Simulation summary

Tl4O(CO3) in P-1
functional: r2SCAN
theoretical E_gap: 1.71 eV

elpasolite Cs2NaEuF6
functional: r2SCAN+rVV10
E_form: -3.45 eV/atom

BiAuSc2O6 in I4/mcm
functional: r2SCAN+rVV10
crystallographic density D_x: 7.98 g/cm3
signed distance to the hull of all other phases (positive above): 145 meV atom⁻¹
E_coh per atom: 5.40 eV/atom
electronic DOS g(E_F): 0.19 per eV per atom

Ru3Bi5 in P-3
functional: r2SCAN+rVV10
E_form: 0.06 eV/atom

GdZrO4 in P-1
functional: r2SCAN
cell volume per atom: 13.8 Å^3/atom

InSbO3 in P21/c
functional: r2SCAN+rVV10
E_form: -1.65 eV/atom

YInTiO5 in Pbam
functional: r2SCAN
crystallographic density D_x: 5.56 g/cm3
signed distance to the hull of all other phases (positive above): 114 meV atom⁻¹
E_coh per atom: 6.15 eV/atom

ZnCoO2 in Pmn2_1
functional: r2SCAN+U
spin-spiral energy gain over the lowest collinear state: 0.0 meV per magnetic atom
turn angle per unit length of the magnetic spiral: 0 ° per nm
angular deviation δθ from collinearity for the nearest twisted spin pair in the magnetic spiral: 0.00 deg

YSiO2N(100) surface in Pnma
functional: r2SCAN
ionization potential (IP): 5.60 eV

Cu2TiO3(13-1) surface in C2/m
functional: r2SCAN
remark: perhaps lowered by a distortion
surface energy γ: 0.29 J m⁻²

MgGa2SiAs4 in I-42m
functional: r2SCAN
G-modulus: 39 GPa
tensile modulus: 99 GPa

Y2HfSi in Cm
functional: r2SCAN
magnetization M: 0.00 Bohr magnetons per atom

Be2SiSe4 in I-4
functional: AFQMC on cohesion (with the RPA's size correction)
cohesive energy from auxiliary-field quantum Monte Carlo: 3.95 eV/atom
correlation fraction of the cohesive energy (E_coh^corr/E_coh): 37 %

ThCu5Sb3 in Cmcm, compare: mixture
functional: PBEsol against the same mixture relaxed again
formation energy with respect to competing phases (PBEsol): 138 meV atom⁻¹

Bi2Te3 in R-3m
functional: PBEsol
G-modulus: 21 GPa
tensile modulus: 53 GPa
lab value: shear modulus 18 GPa (polycrystal, 300 K, resonant ultrasound), Young's modulus 32 GPa

As4TeO13 in Imma, start: HSE06
functional: GW (G0W0@HSE06)
theoretical E_gap: 4.15 eV

Cr2RuSb6 in I4/mmm
functional: r2SCAN+rVV10
cell volume per atom: 23.1 Å^3/atom

TiTa3C in Pm
functional: r2SCAN
E_coh per atom: 7.59 eV/atom
electronic DOS g(E_F): 0.815 per eV per atom

Fe7Co8Sn in I4/mmm
functional: r2SCAN
G-modulus: 108 GPa
tensile modulus: 273 GPa

ZnCoMn2O4 in I-42m
functional: r2SCAN+U
energy lowering from the trial's own spin structure to the most stable one found, whether collinear or non-collinear: 6.1 meV per magnetic atom
noncollinear stabilization energy with the crystal structure held fixed: 6.3 meV per magnetic atom
angle between moments on the nearest non-collinearly aligned neighbours: 144 deg
energy lowering from the most stable collinear to a non-collinear spin structure: 6.1 meV per magnetic atom
stabilisation energy of non-coplanar magnetic order with respect to the lowest-energy planar or collinear order: 0.0 meV per magnetic atom
ΔE = E(FM) − E(lowest order, noncollinear included): 130 meV per magnetic atom

WMo2N3 in P3m1
functional: r2SCAN
magnetization M: 0.00 Bohr magnetons per atom

CaTiN2 in Pmmn
functional: HSE06
theoretical direct band gap: 1.84 eV

K2CoO3 in P2_1/m
functional: HSE06
theoretical E_gap: 3.10 eV

Mn2Co3(01-18) surface in R-3m
functional: r2SCAN
surface energy γ: 2.09 J m⁻²

In2VAsSe6 in P2_1/m
functional: r2SCAN+rVV10
remark: the magnetic order is undecided
largest atom-resolved magnetic moment: 1.73 μ_B
J_s: 0.08 T
magnitude of the spin polarization at the Fermi level: 58 %
ferromagnetic stabilization energy relative to the lowest competing magnetic order: 1 meV per magnetic atom

ilmenite-type MgMnO3
functional: r2SCAN+U
magnetization M: 0.60 Bohr magnetons per atom

Ta6GeBi in P4/nmm
functional: r2SCAN
magnetization M: 0.00 Bohr magnetons per atom

CuHfTaTe5 in P21/m
functional: r2SCAN+rVV10
crystallographic density D_x: 7.65 g/cm3
signed distance to the hull of all other phases (positive above): 37 meV atom⁻¹
E_coh per atom: 4.50 eV/atom
electronic DOS g(E_F): 0.06 per eV per atom

Sr4Sb2Te in I-42d
functional: r2SCAN+rVV10
E_form: -1.51 eV/atom

Bi2NiS5 in P1
functional: r2SCAN+rVV10
magnetization M: 0.00 Bohr magnetons per atom

Fe3VS4 in P6_3mc
functional: r2SCAN+rVV10
magnetization M: 0.00 Bohr magnetons per atom

Ni5B3 in C2
functional: r2SCAN
E_form: -0.28 eV/atom